First-principles data

* BaSrTiSnO6 (I-4): revPBE ΔEf -2.54 eV per atom
* NaBaInGa2P4 (P-42m): DFT-LDA (remark: doubtful: it includes the strain energy of another functional's geometry) ΔEf -0.12 eV per atom
* In4Ga2As5P (Cm): DFT-LDA ΔEf -0.24 eV per atom
* magnesium zinc aluminum oxide MgZnAl4O8 (F-43m): GGA-PBEsol ΔEf -2.88 eV per atom
* RuIr2NiAl4 intermetallic (R-3m): r²SCAN (remark: doubtful: it includes the strain energy of another functional's geometry) ΔEf -0.91 eV per atom
* Na3SI (Pm-3m): GGA-PBE ΔEf -1.15 eV per atom
* strontium tin phosphide SrSnP (P4/nmm): PET-MAD-S 1.6 (machine-learned potential) ΔEf -0.88 eV per atom
* Li3TlTeSe2 (P4/mmm): PET-MAD-S 1.6 (machine-learned potential) ΔEf -0.74 eV per atom
* HfOs (Pm-3m): MACE-MPA-0 (machine-learned potential) ΔEf -0.71 eV per atom [experiment: formation enthalpy -93.4 kJ/mol]
* hafnium molybdenum tungsten oxide Hf2MoWO10 (Cm): GGA-PBEsol ΔEf -2.65 eV per atom
* InB3N2P2 (P21/m): r²SCAN+D3(BJ) ΔEf -0.07 eV per atom
* ScIn2Ga3N6 (Cm): GGA-PBE ΔEf -0.40 eV per atom
* TiWCN (P3m1): MACE-MPA-0 (machine-learned potential) ΔEf -0.62 eV per atom
* tantalum vanadium oxide Ta3VO10 (Pm): GGA-PBE ΔEf -2.70 eV per atom
* WC-type CrC (P-6m2): optB88-vdW (remark: doubtful: it includes the strain energy of another functional's geometry) ΔEf -0.14 eV per atom
* HZn2PO5 (P-1): r²SCAN (remark: doubtful: it includes the strain energy of another functional's geometry) ΔEf -1.92 eV per atom
* titanium vanadium carbide Ti2VC3 (Immm): r²SCAN (remark: doubtful: it includes the strain energy of another functional's geometry) ΔEf -0.89 eV per atom
* vanadium sulfide VS2 (P-3m1): SevenNet-l3i5 (machine-learned potential) (remark: doubtful: it includes the strain energy of another functional's geometry) ΔEf -0.82 eV per atom
* In2Ga3AlSb3As3 (Cm): MACE-MPA-0+D3(BJ) (machine-learned potential) ΔEf -0.16 eV per atom
* rock-salt CsCl (Fm-3m): MS2 (remark: doubtful: it includes the strain energy of another functional's geometry) ΔEf -2.12 eV per atom [experiment: CsCl (Pm-3m): formation enthalpy -442.9 kJ/mol, or -2.295 eV/atom (compiled standard enthalpy)]
* Mo4Se3Te5 (Pm): r²SCAN+rVV10 (remark: doubtful: it includes the strain energy of another functional's geometry) ΔEf -0.39 eV per atom
* Na2BaMgN2O8 (P-3): r²SCAN+rVV10 (remark: doubtful: it includes the strain energy of another functional's geometry) ΔEf -1.46 eV per atom
* KCo2SbAs (I4mm): GGA-PBEsol ΔEf -0.28 eV per atom
* PtCo2NiAl4 intermetallic (P4/mmm): SevenNet-l3i5 (machine-learned potential) ΔEf -0.74 eV per atom